Compound, Space group, Case, Theory, Remark, Result, experimental value
CoNi, Fd-3m, -, DFT-LDA, doubtful: it includes the strain energy of another functional's geometry, formation energy 0.0 eV/atom, -
1T-stannic selenide, P-3m1, at 6 GPa, DFT-LDA, -, lowest optical phonon at the zone centre (negative if imaginary) 156.7 cm⁻¹, -
CuAu-ordered GaAs0.5Sb0.5, -, -, rSCAN, -, volume 26 Å³/atom, -
rubidium hexafluorobismuthate (RbBiF6), R-3, -, r2SCAN meta-GGA, -, electron effective mass 1.16 m_e, -
wurtzite indium mononitride, P6_3mc, -, GFN1-xTB (tight binding), -, shear modulus (Hill average) 28.56 GPa; Young's modulus (Hill average) 76.22 GPa; elastic constant C11 118.7 GPa; elastic constant C12 56.94 GPa; elastic constant C13 52.32 GPa; elastic constant C33 130.8 GPa, "C12 = 104 GPa (298 K); InN (P63mc): C11 = 225 GPa (film, grazing-incidence inelastic x-ray scattering), C13 = 108 GPa (film, grazing-incidence inelastic x-ray scattering), C33 = 265 GPa (film, grazing-incidence inelastic x-ray scattering)"
ordered Sn0.5Ge0.5O2, Cmmm, +3.6% shear strain between [001] and [010], DFT (PBEsol), -, mean distance to the nearest neighbour 1.920 Å; shortest distance from O to its first shell of neighbours 1.883 Å; longest distance from O to its first shell of neighbours 2.080 Å, -
β-iron tetraphosphide, -, -4.5% biaxial strain in the (001) plane, DFT (PBEsol), -, lattice constant a 4.788 Å; lattice constant b 9.844 Å; lattice constant c 11.16 Å; density 4.540 g/cm³; mean distance to the nearest neighbour 2.105 Å; shortest distance from Fe to its first shell of neighbours 2.082 Å, "FeP4 (C2/c): a = 5.054, b = 10.407, c = 11.069 Å (crystal structure determination, on the paper's own axes); unstrained FeP4 (monoclinic, P21/c): density = 4.13 g/cm³ (298 K, X-ray density)"
CdPtAgGa, F-43m, on the lattice of InPtAgGa, DFT (PBEsol), -, density of states within about 0.2 eV of the Fermi level 0.363 states/eV per atom; mean Fermi velocity 9.368 10⁵ m/s, -
BaAl2HfO6, R32, -, DFT (PBEsol), -, volume 11 Å³/atom, -
RuNi2Cu, Cmmm, on the lattice of CoNi2Cu, DFT-LDA, -, density of states within about 0.2 eV of the Fermi level 1.235 states/eV per atom; mean Fermi velocity 2.651 10⁵ m/s; largest spin moment on one atom 0.000 μB, -
ordered W0.6Mo0.4Si2, C2/m, +1% uniaxial strain along [010], SevenNet-0 (machine-learned potential), -, "energy relative to the unstrained cell 0.673 meV/atom; uniaxial stress, positive in tension 1.547 GPa", -
Pb2TiSnO6, Fm-3m, -, DFT (PBEsol), -, volume 13 Å³/atom, -
HgPSe2S, -, sheet, r2SCAN meta-GGA, -, hole mass (harmonic mean over directions) 0.436 m_e, -
TaMo, Cmmm, -, optB88-vdW, -, density of states within about 0.2 eV of the Fermi level 0.697 states/eV per atom; mean Fermi velocity 6.741 10⁵ m/s, -
AgSbO2, C2/m, -, DFT (PBEsol), -, volume 17 Å³/atom, -
beta′-AgZn, -, -, DFT-LDA, -, volume 15 Å³/atom, volume = 15.72 Å³/atom (diffraction)
CoNiGe2, P21, -, revPBE, doubtful: it includes the strain energy of another functional's geometry, formation energy -0.1 eV/atom, -
Ni3Zn, Pm-3m, on the lattice of Ni3Si, DFT (PBEsol), -, magnetic moment 0.3 μB/atom, -
spinel magnesium chromite, -, -, DFT (PBE), not the ground state, volume 11 Å³/atom, volume = 10.33 Å³/atom (diffraction)
lutetium orthotantalate (LuTaO4), Pmn2_1, -, DFT (PBEsol), -, lowest optical phonon at the zone centre (negative if imaginary) 17.86 cm⁻¹, -
WMo3S8, Pmm2, -, DFT-LDA, doubtful: it includes the strain energy of another functional's geometry, formation energy -1.1 eV/atom, -
NiAlF5, Immm, -, DFT-LDA, -, largest spin moment on one atom 1.705 μB, -
ZrPtSi2, Pmma, -, PET-OMat-S (machine-learned potential), -, bulk modulus 130 GPa, -
SrScGeH, P-6m2, -, r2SCAN meta-GGA, -, formation energy -0.7 eV/atom, -
Mg2Au3Zn, R-3m, -, DFT (PBE), -, calculated band gap 0.0 eV, -
PbTiO2Te, P4/mmm, -, SevenNet-0 (machine-learned potential), -, elastic constant C44 4.66 GPa; Poisson's ratio (Hill average) 0.348, -
tin(IV) oxide (SnO2), P6_222, -, r2SCAN meta-GGA, -, density 3.650 g/cm³; mean distance to the nearest neighbour 1.928 Å; lattice constant a 5.999 Å; lattice constant c 6.600 Å; mean distance from the Sn site to its 4 nearest neighbours 1.928 Å, "SnO2 (tetragonal, hexagonal or orthorhombic): density = 6.95 g/cm³"
ZrTiN2O, Cm, at 20 GPa, DFT (PBEsol), -, volume 10 Å³/atom, -
LiIn, R-3m, -, rSCAN, doubtful: it includes the strain energy of another functional's geometry, formation energy -0.2 eV/atom, -
berlinite (aluminium orthophosphate), P3_121, +1.6% biaxial strain in the (0001) plane, PBE0@PBE, -, calculated smallest direct gap 8.399 eV, -
magnesium silicon nitride (MgSiN2), P3m1, -, PET-OMAD-S (machine-learned potential), -, formation energy -1.0 eV/atom, -
TiHf2NbO8, Cmm2, -, DFT-LDA, -, volume 11 Å³/atom, -